Al1 Fe4 Ga3 Ir4 Mn4 (P-43m) was studied in DFT-HSE06 (remark: doubtful), where its volume equals 14.1 Å³ per atom. Cu3AsS2Se2 (Fmm2) was studied in DFT-r2SCAN, where its volume equals 19.7 Å³ per atom. Within DFT (LDA), As2 Hf1 Ni1 (P4/nmm) is found to have a volume of 15.2 Å³ per atom. Cd1 N6 Ta2 Zn3 (C2) was studied in DFT-PBEsol, where its volume equals 11.9 Å³ per atom. Within DFT-PBEsol, Ge1 Pt2 Sr1 (P63/mmc) is found to have a volume of 21.4 Å³ per atom. Ni9Ga3BC2 (P-3m1) was studied in PET-OMat-S (machine-learned potential), where its volume equals 10.9 Å³ per atom. Within PET-OMat-S (machine-learned potential), Au1 Pd6 Sb2 (C2/m) is found to have a volume of 17.1 Å³ per atom. Within r2SCAN+D3(BJ), Ag1 S1 Te1 Y1 (C2/m) is found to have a volume of 25.3 Å³ per atom. Br2 Cl2 Cs2 Pt1 (Pmm2) was studied in DFT-r2SCAN, where its volume equals 39.8 Å³ per atom. Within DFT-PBEsol, MgZnSe2 (Cmmm) is found to have a volume of 25.5 Å³ per atom. TiFeAl2 (F-43m) was studied in AM05, where its volume equals 13.2 Å³ per atom. Al1 Hf6 In3 Ti6 (Fmm2) was studied in DFT-r2SCAN, where its volume equals 19.6 Å³ per atom. Within rev-vdW-DF2, In1 S3 Y1 (Cm) is found to have a volume of 25.3 Å³ per atom. CoGaGe (P4/nmm) was studied in DFT (LDA) (remark: doubtful), where its volume equals 13.5 Å³ per atom. Ga3B2NP4 (R3m) was studied in DFT-PBEsol, where its volume equals 14.7 Å³ per atom. Sb5 Se8 (F-43m) was studied in MACE-MPA-0 (machine-learned potential), where its volume equals 33.0 Å³ per atom. Within DFT-HSE06, K2 Sc1 Te8 Y1 (P422) is found to have a volume of 33.4 Å³ per atom. C1 N2 Nb3 (P21) was studied in DFT-PBEsol (remark: doubtful: it relaxed to a cell whose proportions differ from the given one's by over 8%), where its volume equals 10.6 Å³ per atom. Within DFT-HSE06, Ge1 O6 Si2 (C2/c) is found to have a volume of 14.9 Å³ per atom. MoAl (P4/nmm) was studied in TM, where its volume equals 15.1 Å³ per atom. Experiment gives BiInO3 (Pnma) a volume of 13.99 Å³/atom (diffraction). Within MACE-MPA-0 (machine-learned potential), BiInO3 (Pnma) is found to have a volume of 14.2 Å³ per atom. Ag2CdSiSe2Te2 (Fmm2) was studied in SevenNet-0 (machine-learned potential), where its volume equals 29.4 Å³ per atom. Within DFT-r2SCAN, Cr5 Mg1 Se2 Te6 (R3m) is found to have a volume of 25.8 Å³ per atom. Within SevenNet-l3i5 (machine-learned potential), Bi2 O6 Sr1 Zr1 (R3) is found to have a volume of 16.3 Å³ per atom. Within DFT-PBEsol, C6 Hf8 Nb1 (C2/m) is found to have a volume of 14.3 Å³ per atom. Within PET-OMat-S+D3(BJ) (machine-learned potential), Bi1 O8 V2 Y1 (I-4m2) is found to have a volume of 14.0 Å³ per atom. Within PET-OMAD-S (machine-learned potential), Lu1 S3 Sc1 (Pnma) is found to have a volume of 20.6 Å³ per atom. Within DFT-PBEsol, Ge2 Pd6 S1 (P-62m) is found to have a volume of 14.5 Å³ per atom. B3 N1 Ti3 (Cmcm) was studied in DFT-r2SCAN, where its volume equals 9.4 Å³ per atom. Within DFT-PBEsol, O1 Pb3 Sb2 Sr1 (Imm2) is found to have a volume of 27.8 Å³ per atom. Al3 Ga1 In6 P10 (C2) was studied in DFT-PBEsol (remark: doubtful: it relaxed to a cell whose proportions differ from the given one's by over 8%), where its volume equals 23.3 Å³ per atom. Within DFT-HSE06, Ag2Zn4AlGaO8 (Amm2) is found to have a volume of 12.5 Å³ per atom.